Formula & Space group & Case & Theory & Remark & Result & experimental value \\
\hline
PbSnRu & No. 46 & - & HSE06 & - & volume 20.3 Å³ per atom & - \\
MgBePb4S6 & Cm & - & HSE06 & - & calculated band gap 2.42 eV & - \\
Al$_{3}$GaP$_{2}$As$_{2}$ & No. 38 & -2.4% biaxial strain in the (010) plane, other dimensions held & HSE06 & - & calculated band gap 1.73 eV & - \\
C$_{6}$H$_{3}$I$_{2}$NSe$_{3}$ & No. 2 & -1.5% uniaxial strain along [010] & HSE06+D3 & - & calculated band gap 0.96 eV & - \\
urea phase I (CH$_{4}$N$_{2}$O) & - & at 6 GPa & QSGW & - & calculated smallest direct gap 8.905 eV & CH4N2O (P-421m) at ambient pressure: optical gap = 6.18 eV (optical data) \\
CuCo$_{3}$W$_{2}$ & No. 166 & - & AM05 & doubtful: it includes the strain energy of another functional's geometry & energy of formation 0.15 eV per atom & - \\
SnNS$_{3}$ & No. 148 & -3.6% uniaxial strain along [11-20], other dimensions held & r2SCAN+rVV10 & - & mean distance to the nearest neighbour 1.884 Å; shortest distance from N to its first shell of neighbours 1.684 Å; longest distance from N to its first shell of neighbours 1.695 Å & - \\
AgZnTaO4 & I-4 & - & PBEsol & - & calculated smallest direct gap 2.308 eV & - \\
TaCoAg2Al4 & P4/mmm & - & MACE-MPA-0 (machine-learned potential) & without LO-TO splitting & top optical phonon 308 cm⁻¹ & - \\
Mo$_{2}$AgLuO$_{8}$ & No. 164 & - & PBEsol & doubtful & mean electron mass 2.09 electron masses & - \\
Ti2V2C3 & R3m & at 12 GPa & MS0 & - & volume 10.1 Å³ per atom & - \\
Ta$_{3}$B$_{2}$ & No. 127 & - & OFR2 & - & density of states within about 0.2 eV of the Fermi level 0.260 states/eV per atom & - \\
Ta$_{3}$WTe$_{8}$ & No. 187 & at 4 GPa & r2SCAN+rVV10 & - & lattice constant a 3.588 Å; lattice constant c 26.80 Å; density 9.714 g/cm³; mean distance to the nearest neighbour 2.755 Å; shortest distance from W to its first shell of neighbours 2.723 Å; longest distance from W to its first shell of neighbours 2.723 Å & - \\
BaRhSeO6 & P312 & on the lattice of BaRhTeO6 & PBEsol & doubtful: the average over energy may be far from the value at the Fermi level itself, and can even change the other way & density of states within about 0.2 eV of the Fermi level 0.540 states/eV per atom & - \\
Mo & - & +2.4% uniaxial strain along [001] & r2SCAN & - & density 10.03 g/cm³; mean distance to the nearest neighbour 2.743 Å; shortest distance from Mo to its first shell of neighbours 2.743 Å; longest distance from Mo to its first shell of neighbours 2.743 Å; mean transverse strain -0.546 % & unstrained Mo (cubic, Im-3m): density = 10.2 g/cm³ \\
Al$_{2}$SiO & No. 122 & - & LDA & - & calculated band gap 0.00 eV & - \\